Computed values

UGeO₄ (I4₁/amd) by r2SCAN meta-GGA => largest spin moment on one atom 1.694 μB
CrHfF6 (I4/mmm), spins ferromagnetic by r2SCAN meta-GGA => largest spin moment on one atom 3.761 μB
Rb₂NiBr₅ (I4mm) by r2SCAN meta-GGA => largest spin moment on one atom 0.898 μB
FeNi2Ga (Fm-3m), spins up-up-down-down by DFT (PBEsol) => largest spin moment on one atom 2.704 μB
H6VO3F3 (R3m), at 3 GPa by DFT (PBEsol) => largest spin moment on one atom 1.841 μB
Cr3Ir13 (Amm2) by r2SCAN meta-GGA (remark: doubtful: two programs disagree under PBEsol) => largest spin moment on one atom 2.486 μB
NaLi₂CrO₄ (I4̄2m) by LDA+U => largest spin moment on one atom 1.069 μB
SbNiF₆ (R3̄), at 3 GPa by HSE06 hybrid DFT => largest spin moment on one atom 1.739 μB
ScCrO₄ (I4₁/amd), initial structure Fddd by DFT (PBEsol) (remark: doubtful: differences from other cells or methods may come from unequal k-meshes, smearings or other settings) => largest spin moment on one atom 0.720 μB
CrV₂ZnN (P4/mmm) by DFT (PBEsol) (remark: doubtful) => largest spin moment on one atom 0.299 μB
Cs2LiCrBr6 (P-3m1), spins parallel by LDA+U => largest spin moment on one atom 2.984 μB
LiLa₂FeO₆ (R3̄), uniaxial strain ε = +1.5% along [0001] by WC (remark: not the ground state) => largest spin moment on one atom 2.290 μB
LaCuF₆ (R3̄m) by r²SCANh => largest spin moment on one atom 1.213 μB
CuSiO3 (Pmma) by rev-vdW-DF2 (remark: not the ground state) => largest spin moment on one atom 0.634 μB
CuV₂O₆ (Amm2) by DFT (PBEsol) => largest spin moment on one atom 0.594 μB [measured: CuV2O6 (triclinic, P-1): ordered moment = 0.7 μB (for Cu, 0 K, powder neutron diffraction with NMR extrapolation)]
CuPbMg2O4 (Pmm2), on the lattice of CdPbMg2O4 by r²SCAN+rVV10 => largest spin moment on one atom 0.620 μB
Cr₂TiNbN₄ (P2/m), 120° spiral spin structure by HSE06 hybrid DFT => largest spin moment on one atom 2.573 μB
Cu₄As₆N₁₂O (I4̄3m), at 9 GPa by r2SCAN meta-GGA => largest spin moment on one atom 0.555 μB
Cs2MoI3Br3 (P-3m1), -1% biaxial strain in the (0001) plane by HSE06 hybrid DFT => largest spin moment on one atom 1.794 μB
NpO₂F₂ (R3̄m) by HSE06+D3(BJ) => largest spin moment on one atom 0.763 μB
Sr2LaRuO6 (P-1) by r2SCAN meta-GGA => largest spin moment on one atom 2.120 μB
Sr₅MoCr₄O₁₅ (P1) by PBE+U => largest spin moment on one atom 2.830 μB
CoTiCl₆ (R3̄), in the MnTiCl₆ lattice by r2SCAN meta-GGA => largest spin moment on one atom 2.621 μB, median energy of the optical transitions 4.117 eV
CsVCl₃ (P6₃/mmc), biaxially strained by +1% in the (0001) plane by HSE06 hybrid DFT (remark: doubtful: the run may have ended in a false, metastable or unconverged electronic or spin state) => largest spin moment on one atom 2.094 μB [measured: unstrained CsVCl3 (P63/mmc): ordered moment = 1.97 μB (for V, neutron diffraction)]
NiGaF₆ (R3̄), FM spin arrangement by r2SCAN meta-GGA => largest spin moment on one atom 2.208 μB
monoclinic GdNbO₄, biaxially strained by +1% in the (001) plane by DFT (PBEsol) => largest spin moment on one atom 6.878 μB, energy relative to the unstrained cell 1.446 meV/atom, mean in-plane stress, positive in tension 1.810 GPa
BaLaFeTaO₆ (I4̄), uniaxial strain ε = -1.6% along [100] by HSE06 hybrid DFT => largest spin moment on one atom 3.660 μB
NdMgPO (R3̄m) by BEEF-vdW => largest spin moment on one atom 2.916 μB
NiLi₂Mn₂O₆ (R3) by B1WC => largest spin moment on one atom 2.854 μB
CdSr₂MnO₅ (Immm) by vdW-DF2 (remark: not the ground state) => largest spin moment on one atom 2.596 μB
CrHgO2 (R-3m), spins up-up-down-down by HSE06 hybrid DFT => largest spin moment on one atom 2.400 μB
monoclinic FeNbO4 (P2/c), +2% biaxial strain in the (001) plane by mBJ => largest spin moment on one atom 4.160 μB